Calculated properties

[r2SCAN+rVV10] CsAg2I3 (space group Cmcm) (remark: doubtful: it includes the strain energy of another functional's geometry): ΔEf = -0.98 eV per atom
[GGA-PBEsol] MgHgSe2 (space group P3m1) (remark: without LO-TO splitting): ω_max(Γ) = 270 cm⁻¹
[PET-OMat-S+D3(BJ) (machine-learned potential)] alpha-Si3N4 (space group P31c), +1.2% uniaxial strain along [0001]: E_strained − E_unstrained = 1.781 meV/atom, uniaxial stress (tension positive) = 4.554 GPa
[PBE+U] spinel Ga2MnO4: maximum local spin moment = 4.580 μ_B; vs lab value: ordered moment = 3.6 μB (spinel, for Mn, Mn2+ on tetrahedral A sites, neutron diffraction)
[GGA-PBEsol] alpha-GeTe (space group R3m): GH = 33.96 GPa, VRH-averaged elastic modulus E = 81.22 GPa, elastic stiffness c11 = 107.1 GPa, elastic stiffness c12 = 18.85 GPa, elastic stiffness c13 = 26.05 GPa; vs lab value: shear modulus = 20 GPa (resonant ultrasound spectroscopy at room temperature), Young's modulus = 58.5 GPa (rhombohedral, ceramic, 300 K, derived from ultrasonic sound velocities)
[LDA (VWN)] ZrSnS3Se (space group P3m1), +1.5% biaxial strain in the (0001) plane: calculated direct gap Eg,dir = 1.078 eV
[GGA-PBEsol] 6H-SiC: ΔEf = -0.27 eV per atom; vs lab value: formation enthalpy = -0.338 eV/atom (6H, 298 K)
[r²SCAN] WNbTe4, two-dimensional (2D) nanosheet: density of states N(E) averaged over approximately EF ± 0.2 eV = 0.571 states/eV per atom
[MACE-MPA-0 (machine-learned potential)] NbTaNa2O6 (space group Fm-3m) (remark: without LO-TO splitting): ω_max(Γ) = 932 cm⁻¹
[MACE-MPA-0 (machine-learned potential)] Cd7S2Se5 (space group R-3m): GH = 27.20 GPa, VRH-averaged elastic modulus E = 71.03 GPa, elastic stiffness c11 = 95.41 GPa, elastic stiffness c12 = 42.33 GPa, elastic stiffness c13 = 44.12 GPa, elastic stiffness c33 = 95.58 GPa
[GGA-PBEsol] PbMgSSe (space group P3m1), at 2 GPa: calculated band gap = 1.00 eV
[PBE+D3(BJ)] black As, external pressure of 1 GPa: density of states N(E) averaged over approximately EF ± 0.2 eV = 0.100 states/eV per atom
[GGA-PBE] Al4GaIn2P7 (space group Imm2), -0.5% (001) biaxial strain: mean atomic volume = 22.2 Å^3/atom
[GGA-PBE] Sn3ScSi4 (space group Pm-3m), +0.75% (001) biaxial strain: density ρ = 4.723 g/cm^3, mean nearest-neighbor separation = 2.805 Å, shortest Sc–X distance (X in the first shell) = 2.805 Å, first-shell Sc bond distance (max.) = 2.836 Å, strain component in the direction normal to (001) = -0.360 %
[HSE] ZrHfSe4 (space group P-3m1), +2% (0001) biaxial strain: calculated band gap = 0.85 eV
[GGA-PBEsol] GaInAs2 (space group P3m1), +1.5% (11-20) biaxial strain: E_strained − E_unstrained = 4.028 meV/atom, average in-plane stress (σxx + σyy)/2 (tensile > 0) = 1.795 GPa
[GGA-PBEsol] NaLiGa2Se4 (space group C2221), +1% uniaxial strain along [010]: first-shell Li bond distance (max.) = 2.637 Å, average lateral strain = -0.237 %
[GGA-PBEsol] GeSiS2Se2 (space group C2): ΔEf = -0.39 eV per atom
[GFN1-xTB (tight binding)] wurtzite CuCl, +0.8% axial strain in the [1-100] direction (remark: without LO-TO splitting): ω_max(Γ) = 255 cm⁻¹; vs lab value: unstrained CuCl (F-43m): highest zone-centre phonon = 166 cm⁻¹ (4.2 K, inelastic neutron scattering)
[GFN1-xTB (tight binding)] SiSn (space group P63mc): B0 = 64 GPa
[PET-OMat-S (machine-learned potential)] In4PAsSb2 (space group Pmm2): ΔEf = -0.14 eV per atom
[SevenNet-l3i5 (machine-learned potential)] Cu2RhPt (space group R3m): B0 = 195 GPa
[optB88-vdW] Pt2Sn2S7Se (space group Cm), -3% axial strain in the [100] direction: conduction-band effective mass = 0.47 m_e
[r²SCAN] Cs2TeI6 (space group Fm-3m): calculated band gap = 1.60 eV; vs lab value: optical gap = 1.52 eV (optical)
[rev-vdW-DF2] MoW3S8 (space group Pmm2), +0.8% (010) biaxial strain (remark: doubtful): conduction-band effective mass = 0.64 m_e
[GGA-PBEsol] GaAu3 (space group Pm-3m): density ρ = 16.39 g/cm^3, mean nearest-neighbor separation = 2.871 Å, lattice parameter a = 4.060 Å, average nearest-neighbor distance at the 12-coordinate Ga site = 2.871 Å
[PET-MAD-S 1.6 (machine-learned potential)] WMoN2 (space group Pmc21), -0.8% biaxial strain in the (010) plane: E_strained − E_unstrained = 2.291 meV/atom, average in-plane stress (σxx + σyy)/2 (tensile > 0) = -4.373 GPa
[GGA-PBEsol] wurtzite ZnS (space group P63mc): low-frequency dielectric constant = 8.9; vs lab value: ZnS (phase not stated): static permittivity = 8.7 (polycrystal, static (0 Hz))
[MACE-MPA-0 (machine-learned potential)] Ga8Te3Se3S2 (space group P3m1) (remark: doubtful: it includes the strain energy of another functional's geometry): ΔEf = -0.49 eV per atom
[MS2] InSb (space group Cmcm) (remark: doubtful: it includes the strain energy of another functional's geometry): energy relative to the rock-salt phase = -10.39 meV/atom
[rev-vdW-DF2] AgCoTe4 (space group P2/m): lattice parameter a = 5.205 Å, b-axis length = 3.923 Å, unit-cell edge length c = 7.306 Å, density ρ = 7.546 g/cm^3, mean nearest-neighbor separation = 2.600 Å, angle β between the conventional lattice vectors a and c = 92.83 degrees
[GGA-PBE] SrLiP (space group P-62m): directionally averaged hole effective mass (harmonic mean) = 0.292 m_e